Q: What does HSEsol give for alpha-cristobalite SiO₂ (space group #92) (+3% [001] uniaxial strain)?
A: The computed minimum vertical band gap is 7.345 eV.
When unstrained SiO2 (P42/mnm) is measured, the optical gap is 8.75 eV (single crystal, 290 K, optical absorption threshold).

Q: What does vdW-DF3-opt1 give for MgC₂ (space group #12)?
A: The V/N is 12 Å^3/atom.

Q: What does AM05 give for V₃Ag (space group #223) (remark: doubtful: it includes the strain energy of another functional's geometry)?
A: The enthalpy of formation is 0.3 eV per atom.

Task: estimate the r²SCAN result for Ta₃VSn₄ (space group #38).
Answer: average distance from Ta to its 13 nearest neighbors 3.021 angstrom

Q: What does GGA-PBEsol give for Ruddlesden–Popper Sr₃Ti₂O₇ ((001) biaxial strain, ε = +1.6%)?
A: The minimum optical phonon frequency ω_min at the Γ point (imaginary modes negative) is -89.84 cm-1, the average electronic part of the relative permittivity is 5.412, the mean long-wavelength refractive index is 2.326 and the extraordinary minus ordinary refractive index is -0.037.
Experimentally, unstrained Sr3Ti2O7 (I4/mmm) has an electronic permittivity of 4.7 (powder, infrared reflectivity fit).

Task: estimate the GGA-PBEsol result for InGaAl₂O₆ (space group #148) (-0.5% [0001] uniaxial strain).
Answer: strain energy Es 0.210 meV atom⁻¹ and applied uniaxial stress (σ > 0 for tension) -1.270 GPa

Task: estimate the GGA-PBEsol result for BaLa₂ZnS₅ (space group #140).
Answer: enthalpy of formation -1.9 eV per atom

Task: estimate the GGA-PBEsol result for YInF₄ (space group #15).
Answer: static relative permittivity 17

Q: What does r²SCAN give for CaSn₃Te₄ (space group #221)?
A: The enthalpy of formation is -0.7 eV per atom.

Q: What does HSE give for Ag2ZnSnS4 (space group I-42m)?
A: The V/N is 23 Å^3/atom.

Task: estimate the r²SCAN result for Hg2STe (space group R3m).
Answer: length of lattice vector a 4.420 angstrom, unit-cell edge length c 43.40 angstrom, density 7.610 g cm⁻³ and mean distance to the closest neighbouring atom 2.660 angstrom

Q: What does GGA-PBEsol give for CaZn₃S₄ (space group #38)?
A: The effective mass of electrons is 0.18 m0.

Q: What does PET-MAD-S 1.6 (machine-learned potential) give for Pt₅Zn₃ (space group #166)?
A: The G_VRH is 66.54 GPa, the Young's modulus (Voigt–Reuss–Hill average) is 178.6 GPa, the single-crystal elastic constant C11 is 278.0 GPa, the single-crystal elastic constant C12 is 134.4 GPa, the single-crystal elastic constant C13 is 142.9 GPa and the single-crystal elastic constant C33 is 302.0 GPa.

Task: estimate the GGA-PBEsol result for ScRu₃B₂ (space group #191) (keeping the LuRu₃B₂ lattice).
Answer: N(E) within ~0.2 eV of EF 0.622 states/eV per atom, isotropically averaged Drude plasma energy 4.468 eV, bare in-plane plasma frequency ωp,ab 3.752 eV, unscreened plasma frequency along c 5.633 eV, bulk resistivity × MFP, directional mean 11.26 10⁻¹⁶ Ω m² and basal-plane ρλ 13.62 10⁻¹⁶ Ω m²

Task: estimate the r²SCAN result for Na₃TaS₄ (space group #121).
Answer: average electronic part of the relative permittivity 3.262, mean long-wavelength refractive index 1.806 and extraordinary minus ordinary refractive index -0.012

Q: What does HSE03 give for CaNi₂InZn₂ (space group #164)?
A: The computed electronic band gap is 0.0 eV.

Task: estimate the HSE result for Pt₅ZnAl₂ (space group #65).
Answer: computed electronic band gap 0.0 eV

Task: estimate the HISS result for C40 NbSi₂ (space group #180).
Answer: minimum optical phonon frequency ω_min at the Γ point (imaginary modes negative) 154.0 cm-1

Q: What does GGA-PBEsol give for 2H-YCuO2 (space group P63/mmc)?
A: The static relative permittivity is 11.

Q: What does PET-OMAD-S (machine-learned potential) give for Rb₂TaSBr₅ (space group #107)?
A: The enthalpy of formation is -1.4 eV per atom.

Task: estimate the MACE-MPA-0 (machine-learned potential) result for Sr₂Ir₂AlSi (space group #99) (-4.5% (001) biaxial strain, out-of-plane dimension fixed).
Answer: strain energy Es 51.76 meV atom⁻¹ and mean in-plane normal stress in the tension-positive convention -8.344 GPa

Task: estimate the rVV10 result for GeSbTe₃ (space group #160) (-1.6% [11̄00] uniaxial strain).
Answer: V/N 32 Å^3/atom

Q: What does Stillinger-Weber (force field) give for Zn5Se3STe (space group Cm) (-1% biaxial strain in the (001) plane)?
A: The V/N is 23 Å^3/atom.

Task: estimate the GGA-PBEsol result for TiNb₂Mn₃ (space group #123).
Answer: single-crystal elastic constant C13 122.7 GPa, single-crystal elastic constant C33 415.4 GPa, single-crystal elastic constant C44 60.70 GPa, largest atomic spin magnetic moment 0.148 Bohr magnetons, polycrystalline Poisson's ratio ν (Hill average) 0.325 and polycrystalline P-wave velocity 6.436 km/s